## 1T-CrTe2
HSE06 results
calculated band gap: 0.0 eV

## ReMoTaSe6 (Cm), +0.75% shear strain between [001] and [010]
HLE17 results
calculated band gap: 0.5 eV

## Ba3MoO6 (C2/m), +6.75% shear strain between [100] and [010]
HSE06 results
calculated band gap: 3.4 eV

## CdGe2 (R-3m), on the lattice of MgGe2
r2SCAN-L results
calculated band gap: 0.0 eV

## AlNaGeSe4 (I-4)
HSEsol results
calculated band gap: 3.0 eV

## ordered Rh3Al2.5Ga1.5 (Pm)
HSE03 results
calculated band gap: 0.0 eV

## TiPt4SSe9 (P3m1)
rVV10 results
calculated band gap: 0.0 eV

## ordered Ta0.5Nb0.5N (Pc)
r2SCANh results
calculated band gap: 1.0 eV

## HgZnSSe (P3m1)
GW (G0W0 from HSE06) results
calculated band gap: 1.5 eV

## TaLaSr2O6 (R-3)
DD-r2SCANH results
calculated band gap: 6.1 eV

## face-centered cubic Rh, +2% uniaxial strain along [110]
r2SCAN results
calculated band gap: 0.0 eV
experiment: unstrained Rh (Fm-3m): band gap = 0 eV (a metal, no gap)

## Co4HfGe6 (I-42m), +1% uniaxial strain along [110], other dimensions held
r2SCAN results
calculated band gap: 0.0 eV

## YLuAu6 (Pmm2), +1.5% uniaxial strain along [001]
PBEsol results
calculated band gap: 0.0 eV

## Mo5VN3 (P3m1)
mBEEF results
calculated band gap: 0.0 eV

## Mg2Hf2C (R-3m)
LDA results
calculated band gap: 0.0 eV

## Pt2TiS3Se3 (P3m1), -1.6% biaxial strain in the (0001) plane
HSEsol results
calculated band gap: 0.5 eV

## Bi4Pt4Ti3 (I-42m), +2% biaxial strain in the (100) plane
GW (G0W0 from HSE06) results
calculated band gap: 0.6 eV

## delafossite LaCuO2 (R-3m), +3% biaxial strain in the (11-20) plane
r2SCAN0 results
calculated band gap: 4.8 eV

## MgCa3 (Cmcm), +1.5% uniaxial strain along [001]
r2SCAN+rVV10 results
calculated band gap: 0.0 eV

## CoPdO2 delafossite, +1.5% shear strain between [1-100] and [0001]
HSE06 results
calculated band gap: 0.0 eV
experiment: unstrained CoPdO2 (delafossite, R-3m): band gap = 0 eV (metallic, no gap)

## PbHg4Se4Te (Imm2)
optPBE-vdW results
calculated band gap: 0.0 eV

## PdNiK4Se4 (C2/m)
evGW0@PBEsol results
calculated band gap: 1.4 eV

## Al4Ga4P5As3 (Pmm2)
sX-LDA results
calculated band gap: 1.7 eV

## In3Ga3PAs5 (R3), -1% uniaxial strain along [0001]
HSE06 results
calculated band gap: 0.5 eV